DFT results

r2SCAN gives Rb₂KTeH (P4/mmm, #123) (ε = +3% along [100], all other strain components zero) a lowest optical phonon at the zone centre (negative if imaginary) of 31.77 cm⁻¹, a mean electronic relative permittivity of 3.551 and a long-wavelength refractive index (mean over directions) of 1.884.
GFN1-xTB (tight binding) gives Sn₂PbSi₅ (P-42m, #111) a lowest optical phonon at the zone centre (negative if imaginary) of 27.41 cm⁻¹.
MACE-MPA-0 (machine-learned potential) predicts that MnGaSn (I4mm, #107) (at the lattice parameters of MnAlSn) has a lowest optical phonon at the zone centre (negative if imaginary) of 82.00 cm⁻¹.
PBEsol predicts that InGa₃N₄ (R3m, #160) has a lowest optical phonon at the zone centre (negative if imaginary) of 73.90 cm⁻¹, a mean lattice thermal conductivity at 300 K of 71.73 W/(m K), a lattice thermal conductivity across the c axis at 300 K of 86.99 W/(m K) and a mean lattice thermal conductivity at 300 K with a single isotope of each element of 81.21 W/(m K). When In0.25Ga0.75N (alloy, P63mc) is measured, the thermal conductivity is 2.8 W/(m K) (film, 608 nm, 295 K, time-domain thermoreflectance).
PBEsol gives Rb₂MgGeTe₄ (I-42m, #121) a lowest optical phonon at the zone centre (negative if imaginary) of 44.01 cm⁻¹.
HSEsol gives CoB₂ (P6₃/mmc, #194) a lowest optical phonon at the zone centre (negative if imaginary) of 267.7 cm⁻¹.
r2SCAN predicts that Sc2SeO (R-3m) has a lowest optical phonon at the zone centre (negative if imaginary) of 186.7 cm⁻¹.
HSE06 predicts that Sr2Cu (Pnnm) has a lowest optical phonon at the zone centre (negative if imaginary) of 36.50 cm⁻¹.
MACE-MPA-0 (machine-learned potential) gives AgCu₂ (P6₃/mmc, #194) a lowest optical phonon at the zone centre (negative if imaginary) of 43.67 cm⁻¹.
vdW-DF2 predicts that Ge₃H₁₂GaN (R3m, #160) has a lowest optical phonon at the zone centre (negative if imaginary) of -51.52 cm⁻¹.
PBEsol gives Mo₂Ag₂Cu (I4mm, #107) (at a pressure of 4 GPa) a lowest optical phonon at the zone centre (negative if imaginary) of 86.30 cm⁻¹.
HSE06 predicts that FePt2Ni (P4/mmm) (-1.5% uniaxial strain along [001]) has a lowest optical phonon at the zone centre (negative if imaginary) of 107.5 cm⁻¹.
HSE06 predicts that MgV₂O₆ (C2/m, #12) (ε_biax = -2.4% in the (010) plane, all other strains zero) has a lowest optical phonon at the zone centre (negative if imaginary) of 106.9 cm⁻¹.
PBEsol gives Ag2CdSiSe3Te (Cm) (+3% biaxial strain in the (100) plane) a lowest optical phonon at the zone centre (negative if imaginary) of 27.35 cm⁻¹.
PBEsol predicts that YFe₂Zn (R3m, #160) has a lowest optical phonon at the zone centre (negative if imaginary) of 122.4 cm⁻¹.
PBEsol predicts that SrMg₂Zn₂Ga₂ (R-3m, #166) has a lowest optical phonon at the zone centre (negative if imaginary) of 70.59 cm⁻¹, a resistivity from phonons at 300 K (in the basal plane) of 12.47 μΩ cm, a resistivity from phonons at 300 K (along c) of 39.03 μΩ cm, an electron-phonon coupling constant λ of 0.299 and an electrons' mean free path at 300 K of 12.71 nm.
PBEsol+D3(BJ)-ATM predicts that Cs₂NaInH₆ (Fm-3m, #225) (at a pressure of 4.5 GPa) has a lowest optical phonon at the zone centre (negative if imaginary) of 95.84 cm⁻¹, a mean electronic relative permittivity of 4.556, a long-wavelength refractive index (mean over directions) of 2.135 and a birefringence (extraordinary less ordinary index) of 0.000.
MACE-MPA-0 (machine-learned potential) predicts that Rb₄HIBr₂ (P2/m, #10) has a lowest optical phonon at the zone centre (negative if imaginary) of 29.56 cm⁻¹.
r2SCAN gives antiperovskite Mg₃NSb (at a pressure of 4 GPa) a lowest optical phonon at the zone centre (negative if imaginary) of 170.2 cm⁻¹, a mean lattice thermal conductivity at 300 K of 11.15 W/(m K) and a mean lattice thermal conductivity at 300 K with a single isotope of each element of 11.53 W/(m K).
PBEsol gives Ti2NbMo3N6 (R3) a lowest optical phonon at the zone centre (negative if imaginary) of 172.8 cm⁻¹, a resistivity from phonons at 300 K (in the basal plane) of 20.63 μΩ cm, a resistivity from phonons at 300 K (along c) of 59.72 μΩ cm, an electron-phonon coupling constant λ of 0.457 and an electrons' mean free path at 300 K of 5.598 nm.
r2SCAN+D4 predicts that LaLuCu2O2Se2 (P4mm) (+1% biaxial strain in the (100) plane) has a lowest optical phonon at the zone centre (negative if imaginary) of 46.12 cm⁻¹, a mean electronic relative permittivity of 7.302 and a long-wavelength refractive index (mean over directions) of 2.702.
CHGNet 0.3.0+D3(BJ) (machine-learned potential) gives SbI₃Br₂Cl₆ (P-1, #2) a lowest optical phonon at the zone centre (negative if imaginary) of 10.54 cm⁻¹.
r2SCAN gives In₆AlAs₆Sb (R3m, #160) (at a pressure of 4 GPa) a lowest optical phonon at the zone centre (negative if imaginary) of 22.42 cm⁻¹.
PBEsol predicts that CaMgS₂ (Cmcm, #63) has a lowest optical phonon at the zone centre (negative if imaginary) of 82.70 cm⁻¹, a mean electronic relative permittivity of 4.971 and a long-wavelength refractive index (mean over directions) of 2.230.